When GdOF (R-3m) is measured, the formation enthalpy is -4.148 eV/atom (powder, 298 K, oxide melt drop solution calorimetry). GdOF (gadolinium oxyfluoride) (R-3m, rhombohedral) was studied in r2SCAN, where its E_f equals -4.11 eV/atom.

Within r2SCAN+rVV10, Al5 Ge1 K1 Sr1 (P4/nmm, tetragonal) is found to have an E_f of -0.25 eV/atom.

Within r2SCAN, Al13 Hf3 Mg2 Sc2 (P4mm, tetragonal) is found to have an E_f of -0.40 eV/atom.

Within optB86b-vdW, Cs1 Li1 O1 (Cmce, orthorhombic) is found to have an E_f of -1.55 eV/atom.

Cl3 Hg2 K1 O3 S1 (Cmc21, orthorhombic) was studied in HSE06+D3, where its E_f equals -1.22 eV/atom.

Within r2SCAN, YBiO2Br2 (Pmma) is found to have an E_f of -2.23 eV/atom.

BaOsO5 (Cm) (no spin) was studied in r2SCAN+rVV10, where its E_f equals -1.71 eV/atom.

Within r2SCAN+rVV10, Li2 S4 Sn1 Sr1 (I-42m, tetragonal) is found to have an E_f of -1.44 eV/atom.

F1 S1 Sc1 (P4/nmm, tetragonal) was studied in r2SCAN, where its E_f equals -3.01 eV/atom.

rhombohedral lanthanum gallate was studied in r2SCAN, where its E_f equals -2.96 eV/atom.

Ge1 Pt3 Th1 (P4mm, tetragonal) was studied in r2SCAN, where its E_f equals -1.03 eV/atom.

Ge2 S3 Tl2 (R-3m, rhombohedral) was studied in r2SCAN+rVV10, where its E_f equals -0.27 eV/atom.

Pb5 Sn2 Te8 (P-3m1, trigonal) was studied in r2SCAN, where its E_f equals -0.38 eV/atom.

Within r2SCAN+D4, Ac1 Br1 C1 (C2/m, monoclinic) is found to have an E_f of -1.24 eV/atom.

Within r2SCAN, F1 H2 In1 O2 (Cc, monoclinic) is found to have an E_f of -1.71 eV/atom.

Within r2SCAN, Ac1 O4 U1 (C2/m, monoclinic) is found to have an E_f of -3.71 eV/atom.